Calculated properties

[r²SCAN+U fit to orders, mean field] VO [Pbcm, #57], transition: Néel: molecular-field Néel point (fit to ordered spin states) = 1832 K
[r²SCAN+rVV10] K2Tl2Al3F13 [P21/m]: V/N = 14.6 Å³ per atom
[r²SCAN+rVV10] Mn2TlAsTe [P3m1, #156]: calculated VBM–CBM gap = 0.35 eV
[DFT (r2SCAN)] AgNiF4 [P2_1/c, #14] (remark: the magnetic order is undecided): maximum local magnetic moment = 1.48 Bohr magnetons, magnetization = 0.16 T, abs(P(EF)) = 97 %, energy by which FM order is favored over the best competing order = 3 meV per magnetic atom
[r²SCAN+rVV10] RbGd2CuS4 [Cmcm, #63]: V/N = 23.6 Å³ per atom; vs measured: volume = 23.69 Å³/atom (153 K, diffraction)
[r²SCAN+U+rVV10] CrWCl6 [P-62m, #189]: magnetic moment per atom = 0.00 μB/atom
[hybrid DFT (HSE06)] AlAcTeO6 [P312, #149]: formation energy from the elements = -2.46 eV/atom
[r²SCAN+rVV10] Pb2PtI6 [P2_1/c, #14]: calculated density = 6.37 g/cc, decomposition energy ΔEd (compound minus competing phases) = 73 meV per atom, cohesive energy per atom = 2.81 eV/atom
[DFT (r2SCAN)] Zr3Os [I-42m, #121]: formation energy from the elements = -0.30 eV/atom
[DFT (r2SCAN)] ThPuTe2 [Fm-3m, #225]: formation energy from the elements = -1.36 eV/atom
[DFT (PBEsol)] Tl3TaSe4 [I-43m, #217]: mean sound velocity (Debye average) = 0.96 km/s, maximum speed of sound in any direction = 2.50 km/s, speed of the slowest acoustic mode in its slowest direction = 0.62 km/s, characteristic acoustic impedance of the polycrystalline material = 16.1 MRayl, Cahill minimum thermal conductivity κ_min at room temperature = 0.23 W/m·K
[PBEsol against the same mixture] Mg2Ru5Sn3 [C2/m, #12], compare: mixture: PBEsol energy relative to the mixture of competing phases = 28 meV per atom
[DFT (r2SCAN)] YGe3 [Cmmm, #65]: calculated density = 6.15 g/cc, decomposition energy ΔEd (compound minus competing phases) = 46 meV per atom, cohesive energy per atom = 4.41 eV/atom, electronic density of states at the Fermi level N(EF) = 0.27 per eV per atom
[DFT (r2SCAN)] Gd2MgPb2 [P4/mbm], element: H: mean binding energy of the H atoms taken up on filling = 0.36 eV
[hybrid DFT (HSE06)] half-Heusler ZrCoSb [F-43m, #216]: calculated VBM–CBM gap = 1.57 eV
[a Pourbaix diagram] BiPt2Te3 [P3m1, #156]: fraction of non-O, non-H atoms dissolved or released as gas at pH 1 and 0.8 V = 67 %, volume ratio of oxygen-containing solid products to the parent phase at pH 1 and 0.8 V = 0.0, energy above the Pourbaix hull at pH = 1 and E = 0.8 V = 0.65 eV/atom